First-principles data

GaAlAsSb [R3m], +1.5% uniaxial strain along [0001] by GGA-PBEsol → mean ε_trans -0.298 %
2H-WSe2 [P63/mmc], -4.5% biaxial strain in the (0001) plane, other dimensions held by PBE+D3(BJ) → mean distance to the closest neighbouring atom 2.510 Å, shortest Se nearest-neighbour distance 2.510 Å, maximum distance from Se to its first-shell neighbors 2.510 Å
PbGe5C2 [P3m1], P = 1 GPa by rev-vdW-DF2 → V/N 18.6 Å³ per atom
NbSi5C3Ge3 [P3m1] by GFN1-xTB (tight binding) → DOS within ~0.4 eV of EF 0.537 states/eV per atom
ZnAl2 [I4/mmm], P = 4 GPa by revPBE → DOS within ~0.2 eV of EF 0.366 states/eV per atom, average Fermi velocity 12.80 10⁵ m/s
KNaZn2F6 [Fm-3m], uniaxial ε_[001] = +3%, ε⊥ = 0 by LAK → theoretical Eg 4.10 eV
ZrO2 (zirconia) [Pnma] by GGA-PBEsol → ρ_calc 3.253 g cm⁻³, mean distance to the closest neighbouring atom 1.992 Å, unit-cell parameter a 6.490 Å, b-axis lattice constant 4.005 Å, unit-cell edge length c 9.678 Å, ⟨dNN⟩ (Zr site, 5-fold coordination) 2.036 Å [expt.: ZrO2 (phase not stated): density 5.75 g/cm³ (ceramic, listed as bulk density)]
K3MnSn2O7 [C2/c] by PBE+U → net magnetization 0.00 μB/atom
Cu2CdZnO4 [Cm] by GGA-PBE → ρ_calc 5.867 g cm⁻³, mean distance to the closest neighbouring atom 1.995 Å, unit-cell parameter a 12.18 Å, b-axis lattice constant 3.335 Å, unit-cell edge length c 5.713 Å, β angle of the conventional unit cell 115.9 degrees
pyrite-type platinum diphosphide by r2SCAN meta-GGA → bulk elastic modulus 193 GPa
Au5Sn [R32], -4.5% uniaxial deformation along [1-100] by PET-OMat-S (machine-learned potential) → V/N 18.8 Å³ per atom [expt.: unstrained Au5Sn (R32): volume 17.88 Å³/atom (diffraction)]
ordered PbS0.25Se0.75 [P4/mmm] by rev-vdW-DF2 → ΔHf -0.59 eV per atom
TaReSe4 [P-6m2], P = 2 GPa by GGA-PBE → DOS within ~0.2 eV of EF 0.760 states/eV per atom
GaAlSb2 [P3m1], -0.5% biaxial strain in the (10-10) plane by GGA-PBEsol → theoretical Eg 0.39 eV
V2O5 (vanadium pentoxide) [Cmmm] by GGA-PBE → ΔHf -2.14 eV per atom [expt.: V2O5 (orthorhombic, Pmmn): formation enthalpy -1558 kJ/mol (298 K)]
TaAsCl, ultrathin sheet by GGA-PBE (remark: without LO-TO splitting) → highest optical phonon frequency at Γ 301 cm^-1
ordered Sn0.5Ge0.5 [R-3m] by AM05+SOC (remark: doubtful: it includes the strain energy of another functional's geometry) → ΔHf 0.11 eV per atom
LaAgO2 [R-3m] by GGA-PBE → V/N 19.8 Å³ per atom
CaPb2Ti3O9 [P4mm] by HSE06 hybrid DFT → theoretical smallest direct gap 3.967 eV
HfNbO4 [Cmmm] by MACE-MPA-0 (machine-learned potential) (remark: without LO-TO splitting) → highest optical phonon frequency at Γ 637 cm^-1
Ba2ScTaO6 [Pmm2], +3% uniaxial deformation along [100] by r2SCAN meta-GGA → unit-cell parameter a 4.227 Å, b-axis lattice constant 8.272 Å, unit-cell edge length c 4.094 Å, ρ_calc 6.920 g cm⁻³, mean distance to the closest neighbouring atom 2.166 Å, shortest Ba nearest-neighbour distance 2.780 Å
CrNbO4 (chromium niobate) [Cmmm] by MACE-MPA-0 (machine-learned potential) → lowest q = 0 optical phonon frequency ν_opt (minus sign if imaginary) -82.84 cm^-1
Hf3ZrTa2N6 [C2] by GGA-PBE → unit-cell parameter a 9.282 Å, b-axis lattice constant 5.358 Å, unit-cell edge length c 6.309 Å, ρ_calc 13.02 g cm⁻³, mean distance to the closest neighbouring atom 2.228 Å, β angle of the conventional unit cell 119.3 degrees
NaSnClBr2 [P4/mmm] by GGA-PBEsol → ΔHf -1.20 eV per atom
MoPt [P4/mmm] by r2SCAN meta-GGA → lowest q = 0 optical phonon frequency ν_opt (minus sign if imaginary) 130.0 cm^-1
CdPSe3, ultrathin sheet, both in-plane lattice constants changed by +4% by r2SCAN meta-GGA → ionisation energy 6.12 eV
InN [F-43m], -0.8% biaxial strain in the (001) plane by GGA-PBEsol → elastic strain energy 0.933 meV per atom, direction-averaged in-plane stress σip (positive for tension) -1.084 GPa
orthorhombic tridymite (silica) [C2221], -1% equibiaxial strain in (001) by non-SCC DFTB (tight binding) → elastic strain energy 0.628 meV per atom, direction-averaged in-plane stress σip (positive for tension) -0.728 GPa
AlBN2 [Pmm2] by optB86b-vdW → electron effective mass 0.48 m₀
LiNiTiO4 [C2/c] by r2SCAN meta-GGA → maximum site-projected spin moment 0.890 Bohr magnetons
AgInW2O8 (silver indium tungstate) [P2] by r2SCAN meta-GGA (remark: doubtful) → directional harmonic mean hole mass ⟨1/mh*⟩⁻¹ 2.187 m₀
SiGe [Imm2] by Tersoff (force field) → V/N 21.3 Å³ per atom